| crystal | symmetry | case | method | remark | result | measured |
|---|---|---|---|---|---|---|
| CaRuO4F | C2/m | - | GGA-PBEsol | - | net magnetic moment 0.14 μB per atom | - |
| bismuth indium sulfide (BiInS3) | P2_1/m, no. 11 | -1.6% equibiaxial strain in (010) | GGA-PBEsol | - | lowest optical phonon at the zone centre (negative if imaginary) 38.63 cm⁻¹; mean electronic relative permittivity 10.51; long-wavelength refractive index (mean over directions) 3.242 | - |
| zirconium carbide (Zr2C) | P-3m1, no. 164 | - | HSE | - | density of states within about 0.2 eV of the Fermi level 0.415 states/eV per atom | - |
| intermetallic Ta3In | P4/mmm, no. 123 | - | MS2 | - | calculated band gap 0.00 eV | - |
| calcium manganese rhodium phosphide (CaMnRhP2) | I-4m2, no. 119 | - | DFT-LDA | - | volume 14.6 Å³ per atom | - |
| intermetallic BaZnNiGa | R3m, no. 160 | - | MACE-MPA-0 (machine-learned potential) | - | volume 23.9 Å³ per atom | - |
| zincblende GaN | - | at 8 GPa | HSEsol | - | volume 10.7 Å³ per atom | GaN (P63mc) at ambient pressure: volume = 11.52 Å³/atom (diffraction) |
| CsPbCO3F | P-6m2, no. 187 | biaxially strained by +1.5% in the (0001) plane, cell otherwise fixed | r²SCAN | without LO-TO splitting | highest zone-center phonon frequency 1414 cm⁻¹ | unstrained CsPbCO3F (P-6m2): highest zone-centre phonon = 1407 cm⁻¹ (vibrational spectroscopy) |
| NaPN2 | Fd-3m | - | HSE | - | calculated smallest direct gap 1.621 eV | - |
| Ni3InN | Pm-3m | - | AM05+U | - | volume 11.1 Å³ per atom | - |
| AlBAs2 | Pmn2_1, no. 31 | - | HSE | - | density 4.358 g/cm³; mean distance to the nearest neighbour 2.170 Å; lattice constant a 3.630 Å; lattice constant b 6.580 Å; lattice constant c 5.987 Å; mean distance from As to its nearest neighbour 2.113 Å | - |
| Tl3BiTe4 | I4/mmm | - | GGA-PBEsol | - | volume 32.1 Å³ per atom | - |
| CaBiO2Cl | Cmcm, no. 63 | - | MVS | - | hole mass (harmonic mean over directions) 2.159 m_e | - |
| sodium tantalum fluoride (NaTaF6) | Fm-3m, no. 225 | - | PBEsol+D3(BJ)-ATM | - | Poisson's ratio (Hill average) 0.318 | - |
| intermetallic MgZr2Pd3 | P4/mmm, no. 123 | - | r²SCAN | - | volume 17.8 Å³ per atom | - |
| Si2Ge3C | Imm2, no. 44 | at 5 GPa | DFT-LDA | - | volume 16.4 Å³ per atom | - |